Computed values

Crystal  Space group  System  Functional  Remark  Maximum zone-center phonon frequency (no LO-TO splitting) [cm⁻¹]  lab value
AuSbO₄  I-4, No. 82  -  MACE-MPA-0 (machine-learned potential)  doubtful: it relaxed to a cell whose proportions differ from the given one's by over 8%; without LO-TO splitting  671  -
Al₃AgNiPt  P4mm, No. 99  -  r²SCAN  without LO-TO splitting  368  -
Al₂CuRu₃  P4/mmm, No. 123  -  MACE-MPA-0 (machine-learned potential)  without LO-TO splitting  297  -
CuNiTe  F-43m, No. 216  -3% biaxial strain parallel to (001), zero out-of-plane strain  PET-OMat-S (machine-learned potential)  without LO-TO splitting  240  -
In₂CrSbO₈  Cmmm, No. 65  -  SevenNet-0 (machine-learned potential)  without LO-TO splitting  683  -
Zn₂MgS₂Se  P3m1, No. 156  -  PBEsol  without LO-TO splitting  356  -
SnGe₃Si₆  R3m, No. 160  biaxially strained by -1.2% in the (0001) plane  r²SCAN  without LO-TO splitting  487  -
half-Heusler IrNbGe  -  -  PBE0+SOC  without LO-TO splitting  226  -
Pb₃MgO₄  P-43m, No. 215  -  MACE-MPA-0 (machine-learned potential)  without LO-TO splitting  394  -
CuAlTi₂  P4/mmm, No. 123  -  PBEsol  without LO-TO splitting  368  -
β-Ti₄Bi₂O₁₁  -  -  r²SCAN  without LO-TO splitting  898  -
Nb6WPt  I4/mmm  -  HSE06  without LO-TO splitting  249  -
V₃C  Cmcm, No. 63  -  PET-OMat-S (machine-learned potential)  without LO-TO splitting  574  -
SiSe₂  Ibam, No. 72  -  PET-MAD-S 1.6 (machine-learned potential)  without LO-TO splitting  486  SiSe2 (bulk chain structure of edge-sharing tetrahedra, Ibam): highest zone-centre phonon 515 cm⁻¹ (Raman)
V8Ir  I4/mmm  -  PBEsol  without LO-TO splitting  343  -
orthorhombic NbKO₃  -  [001], [100] shear strain component = +1.12%  r2SCAN+D3(BJ)-ATM  without LO-TO splitting  601  unstrained NbKO3 (orthorhombic perovskite, Amm2): highest zone-centre phonon 601 cm⁻¹ (ceramic, Raman)
CdHf₅  P4/mmm, No. 123  under uniaxial strain of +2% in the [100] direction, other dimensions fixed  r²SCAN  without LO-TO splitting  138  -
MgLaCu2  Fm-3m  +3.6% biaxial strain in the (111) plane, other dimensions held  HSE06  without LO-TO splitting  203  -
CdRb₂F₂I₂  I4/mmm, No. 139  -  BEEF-vdW  without LO-TO splitting  183  -
Ti3S  Cmcm  -  HSE06  without LO-TO splitting  392  -
CaS₃  Aea2, No. 41  in the unit cell of SrS₃  PBEsol+D3  without LO-TO splitting  467  -
Co₂MnMg  P4/mmm, No. 123  -  PBEsol  without LO-TO splitting  307  -
Sr₃STe₂  I4/mmm, No. 139  -  PBEsol  without LO-TO splitting  211  -
GaRuGe  F-43m, No. 216  -  HISS  without LO-TO splitting  187  -
MgSeO₄  Pmn2₁, No. 31  -  r²SCAN  without LO-TO splitting  953  -
CoRh₂Hf  P4/mmm, No. 123  -  MACE-MPA-0 (machine-learned potential)  without LO-TO splitting  185  -
SnSi₅  P3m1, No. 156  -  PET-OMAD-S (machine-learned potential)  without LO-TO splitting  474  -
CdSb2  P43212  -  r²SCAN  without LO-TO splitting  183  -
InB₃P₂Sb₂  Cmm2, No. 35  -  PET-OMAD-S (machine-learned potential)  without LO-TO splitting  814  -
Be₂Hg₂MgS₅  Imm2, No. 44  -  HSE06  without LO-TO splitting  568  -
Ti  P6/mmm  +2.4% uniaxial strain along [1-100]  spline MEAM (force field)  without LO-TO splitting  217  -
Ru₆VW  P-6m2, No. 187  -  PET-MAD-S 1.6 (machine-learned potential)  without LO-TO splitting  258  -